* NiRu (P4/mmm): MACE-MPA-0 (machine-learned potential) volume 12 Å³ per atom
* In$_{7}$Te$_{10}$ (R32), -1.2% equibiaxial strain in (11$\bar{2}$0): GGA-PBEsol lattice constant c 18.65 Å, density 5.825 g/cm³, mean distance to the nearest neighbour 2.776 Å, shortest distance from In to its first shell of neighbours 2.736 Å, longest distance from In to its first shell of neighbours 2.865 Å, strain normal to the (11-20) plane 0.957 % [expt.: unstrained In7Te10 (R32): a = 14.873, c = 18.91 Å (diffraction)]
* Ti$_{2}$WSi$_{2}$Ge$_{4}$ (C2), uniaxial strain ε = +1.6% along [010]: optB88-vdW density of states within about 0.2 eV of the Fermi level 0.312 states/eV per atom
* MgZn4S5 (R3m): GGA-PBE lattice constant a 3.883 Å, lattice constant c 47.66 Å, density 3.572 g/cm³, mean distance to the nearest neighbour 2.365 Å, shortest distance from S to its first shell of neighbours 2.355 Å, longest distance from S to its first shell of neighbours 2.472 Å
* Si2GeSn (P-4m2), -0.5% biaxial strain in the (110) plane: r²SCAN volume 24 Å³ per atom
* rhombohedral Al4C3 (R-3m), +2% uniaxial strain along [0001]: MACE-MPA-0 (machine-learned potential) volume 12 Å³ per atom [expt.: unstrained Al4C3 (R-3m): volume = 11.42 Å³/atom (diffraction)]
* Ge$_{2}$Y$_{2}$Te$_{5}$ (P$\bar{3}$m1), uniaxial strain ε = -0.5% along [1$\bar{1}$00]: LDA mean electron effective mass 0.87 electron masses
* 2H-SiC (P6$_{3}$mc), under a pressure of 12 GPa, initially wurtzite-type: GW (G0W0 from PBE) theoretical band gap 3.1 eV [expt.: SiC (P63mc) at ambient pressure: band gap = 3.33 eV (optical)]
* Co2Ni2Ag (R-3m): EAM (force field) shear modulus (Hill average) 53.65 GPa, Young's modulus (Hill average) 143.2 GPa, elastic constant C11 227.8 GPa, elastic constant C12 105.3 GPa, elastic constant C13 93.42 GPa, elastic constant C33 256.2 GPa
* Cs$_{2}$PbGeBr$_{6}$ (P4/mmm): GGA-PBEsol formation energy -1.3 eV per atom
* Li$_{6}$NAs (P$\bar{6}$m2): SCAN theoretical smallest direct gap 1.702 eV
* CuZn (R$\bar{3}$m), +2.25% equibiaxial strain in (0001): GGA-PBEsol lattice constant a 2.679 Å, lattice constant c 12.30 Å, density 8.402 g/cm³, mean distance to the nearest neighbour 2.568 Å, shortest distance from Zn to its first shell of neighbours 2.568 Å, longest distance from Zn to its first shell of neighbours 2.679 Å [expt.: unstrained CuZn (zhanghengite, Pm-3m): density = 8.32 g/cm³ (calculated from X-ray cell)]
* In$_{3}$ClBr$_{2}$ (P$\bar{6}$m2): GGA-PBEsol formation energy -0.7 eV per atom
* PbGeTi$_{2}$O$_{6}$ (P4/mmm): GGA-PBEsol volume 12 Å³ per atom
* In$_{3}$Al$_{2}$BN$_{6}$ (Cm): GGA-PBEsol formation energy -0.4 eV per atom
* CaSrAl7Ge (P4mm), on the lattice of BaSrAl7Ge: GGA-PBEsol theoretical band gap 0.0 eV
* face-centered cubic Cd: WC density of states within about 0.2 eV of the Fermi level 0.350 states/eV per atom, elastic constant C11 91.77 GPa, elastic constant C12 48.85 GPa, elastic constant C44 -1.14 GPa
* TiSi2O6 (C222): PW91 theoretical band gap 4.4 eV
* 15R-ZnS (R3m): GGA-PBEsol theoretical smallest direct gap 2.115 eV [expt.: ZnS (sphalerite, F-43m): band gap = 3.54 eV (298 K)]
* GaAl$_{4}$As$_{4}$Bi (R3m): GGA-PBEsol theoretical band gap 0.0 eV
* CsRbH$_{2}$ (P4/mmm): PET-OMAD-S (machine-learned potential) shear modulus (Hill average) 8.03 GPa, Young's modulus (Hill average) 20.01 GPa, elastic constant C11 22.93 GPa, elastic constant C12 10.67 GPa, elastic constant C13 5.60 GPa, elastic constant C33 28.59 GPa
* Cd$_{2}$PbSnS$_{4}$ (Cmmm): GGA-PBE (remark: doubtful: it includes the strain energy of another functional's geometry) formation energy -0.5 eV per atom
* Al$_{3}$InP$_{4}$ (Amm2), Ima2-ordered: AM05 (remark: doubtful: it includes the strain energy of another functional's geometry) formation energy -0.4 eV per atom
* Hg4S2TeSe (P-4m2): r²SCAN (remark: doubtful: it includes the strain energy of another functional's geometry) formation energy -0.2 eV per atom
* In$_{6}$P$_{4}$SbAs (Cm): PET-OMAD-S+D3(BJ) (machine-learned potential) formation energy -0.1 eV per atom
* rock-salt CoO (Fm-3m): GGA-PBEsol (remark: not the ground state) density of states within about 0.2 eV of the Fermi level 1.936 states/eV per atom, mean Fermi velocity 1.159 10⁵ m/s, spin polarisation near the Fermi level -77.35 %, largest spin moment on one atom 2.551 μB [expt.: ordered moment = 3.8 μB (for Co, bulk)]
* Hf2TaS5Se (Cm), -1.5% biaxial strain in the (001) plane: PBE+D3(BJ) lattice constant a 13.02 Å, lattice constant b 3.457 Å, lattice constant c 8.451 Å, density 7.051 g/cm³, mean distance to the nearest neighbour 2.496 Å, shortest distance from Ta to its first shell of neighbours 2.461 Å
* NaO$_{3}$Br (P2$_{1}$3), keeping the NaO$_{3}$Cl lattice: PBE0@PBE theoretical band gap 6.9 eV [expt.: unstrained NaO3Br (P213): optical gap = 4.85 eV (single crystal, fundamental absorption, indirect transitions, optical absorption)]
* Sb$_{2}$Se$_{3}$, isolated sheet: HSE06@PBE ionization potential 5.4 eV
* TaWSe$_{4}$ (P$\bar{6}$m2): LDA (remark: doubtful: it includes the strain energy of another functional's geometry) formation energy -0.7 eV per atom
* TaNbO$_{5}$ (C2/m), external pressure of 6 GPa: HSE06@PBE theoretical band gap 3.9 eV
* orthorhombic Cu$_{2}$GeSe$_{3}$, -1% equibiaxial strain in (001): r²SCAN volume 21 Å³ per atom [expt.: unstrained Cu2GeSe3 (Cc): volume = 21.48 Å³/atom (293 K, diffraction)]